Computed values

At the HSE06+D3(BJ) level, PtHfS4 (P1, no. 1) (at p = 1.5 GPa) shows a calculated minimum direct band gap of 1.628 eV. At the DFT-HSE06 level, Bi2SeTe2 (R3m, no. 160) shows a calculated minimum direct band gap of 0.863 eV. In experiments on Bi2SeTe2 (R-3m), the band gap is 0.3 eV. According to HSE06+D3(BJ), C6H8N2 (P21/c) has a calculated minimum direct band gap of 4.261 eV. According to CAM-B3LYP, BiCaPO6 (P312, no. 149) has a calculated minimum direct band gap of 6.216 eV. At the evGW0@r2SCAN level, Al7P6Sb (Cm) shows a calculated minimum direct band gap of 1.489 eV. According to B1WC, chalcopyrite silver aluminium sulfide (-1% (100) biaxial strain) has a calculated minimum direct band gap of 3.057 eV. As measured, unstrained AgAlS2 (I-42d) has a band gap of 3.13 eV (single crystal, room-temperature gap). At the DD-RSH-CAM level, TiCdSeO6 (P-31c, no. 163) (with the lattice vectors of CdTiTeO6) shows a calculated minimum direct band gap of 4.488 eV. According to DFT (LDA), YBrClI (P-1, no. 2) (under uniaxial strain of +0.5% in the [010] direction) has a calculated minimum direct band gap of 2.489 eV. At the HSE12s level, Ge7Si5 (Pm) shows a calculated minimum direct band gap of 1.053 eV. According to HSE06+D3(BJ), C4H9NO4Se (Pc, no. 7) (+1.6% (001) biaxial strain) has a calculated minimum direct band gap of 5.315 eV and a direction-averaged hole mass mh (harmonic mean) of 2.451 mₑ. According to WC, TiCu2Rb2S4 (P42/mcm, no. 132) (-0.5% (001) biaxial strain) has a calculated minimum direct band gap of 1.857 eV. At the r2SCAN+D3(BJ) level, C6H8Al2O4 (P-1, no. 2) (at p = 3 GPa) shows a calculated minimum direct band gap of 3.579 eV. At the DFT-HSE06 level, SiBi4Se7 (P-3m1) shows a calculated minimum direct band gap of 0.787 eV. According to HSEsol, GaAl4BSb6 (P3m1) has a calculated minimum direct band gap of 0.219 eV. According to DFT-PBEsol, PtSrH4 (Immm, no. 71) (+1.12% shear deformation between [001] and [100]) has a calculated minimum direct band gap of 1.826 eV. According to B1WC, cubic ScPb2TaO6 (Fm-3m) (remark: doubtful: the step to a band edge, which was taken from another method's bands, may not hold here) has a calculated minimum direct band gap of 3.935 eV.